Calculations on ZrTe2S6 (C2/m) with rVV10 yield a volume of 25.0 Å³ per atom.
With HSE06, we obtain for chalcopyrite BeSnAs2 (I-42d) a computed lowest direct bandgap of 1.570 eV.
With LDA, we obtain for LaAg3Al (Cm) (remark: doubtful: it includes the strain energy of another functional's geometry) an E_form of -0.25 eV atom⁻¹.
With r2SCAN, we obtain for Ga4AlP4As (Imm2, no. 44) (biaxially strained by +0.8% in the (010) plane) a volume of 21.0 Å³ per atom.
With r2SCAN, we obtain for NiPbF6 (R-3, no. 148) a frequency of the lowest Γ-point optical mode (negative values denote imaginary frequencies) of 129.9 cm^-1.
With PBEsol+DMFT, we obtain for TiMo4 (R-3m, no. 166) a largest long-lived d-shell local moment in the paramagnetic state of 0.079 μB, a max. instantaneous d moment of 1.756 μB and a quasiparticle mass enhancement of 1.101.
Calculations on GaAl3P3Sb (Cm) (-2% uniaxial strain along [010]) with PBEsol yield a strain energy of 3.202 meV atom⁻¹ and an axial stress under uniaxial loading (tensile positive) of -2.320 GPa.
Measurements on HfPt3 (P63/mmc) find a volume of 15.83 Å³/atom (diffraction). Calculations on L12 HfPt3 (Pm-3m) with HSE06 yield a volume of 15.9 Å³ per atom.
With PET-MAD-S 1.6 (machine-learned potential), we obtain for SnGe4C (P3m1, no. 156) a volume of 21.0 Å³ per atom.
With r2SCAN, we obtain for CuAgB2S2Se2 (C2, no. 5) a static relative permittivity of 9.9.
Calculations on LaNbSe4 (P2/c, no. 13) with r²SCAN+D3(BJ) (remark: doubtful: it includes the strain energy of another functional's geometry) yield an E_form of -1.41 eV atom⁻¹.
With PBEsol, we obtain for Cd2Si2PSb3 (C2) a volume of 27.2 Å³ per atom.
With PET-OMat-S (machine-learned potential), we obtain for SrAu2GeSn (Imm2, no. 44) an E_form of -0.51 eV atom⁻¹.
Calculations on GaAl3SbAs3 (Pmm2) with r²SCAN+D4 yield an electron effective mass m* of 0.21 mₑ.
With PBEsol, we obtain for GaTaO4 (Cmmm) an E_form of -2.50 eV atom⁻¹.
Calculations on BaMg2AgZn (I4mm, no. 107) with HSE06 yield a bulk modulus K of 33 GPa.
In experiments on unstrained Ca3WO6 (P21/c), the band gap is 3.6 eV (powder, diffuse reflectance). With HSE06, we obtain for Ca3WO6 (C2/m) (-3% uniaxial strain along [100]) a computed bandgap energy of 4.62 eV.
With PET-MAD-S 1.6 (machine-learned potential), we obtain for HfAuAl (P63/mmc, no. 194) an E_form of -0.58 eV atom⁻¹.
With PET-MAD-S 1.6 (machine-learned potential), we obtain for BaCuSbSe3 (P21/m, no. 11) a bulk modulus K of 38 GPa.
Calculations on Ge3S2BrCl (Cm, no. 8) with LDA yield a hole effective mass (harmonic mean over directions) of 0.233 mₑ.
With HSE06, we obtain for Cd4SSe3 (Pmn21) (at 1.5 GPa) a distance from Cd to its farthest first-shell neighbor of 2.640 Å and a volume change of -2.664 %.
Calculations on Zn2InN (R-3m, no. 166) with r²SCAN+SOC yield a volume of 15.0 Å³ per atom.
Calculations on ScGa2 (P6/mmm, no. 191) with HSE03 (remark: without LO-TO splitting) yield a highest Γ-point phonon frequency of 233 cm^-1.
In experiments on Mg2SnO4 (alloy, Fd-3m), the static permittivity is 7.6 (microwave cavity). Calculations on Mg2SnO4 (Pbam) with PBEsol yield a static relative permittivity of 10.9.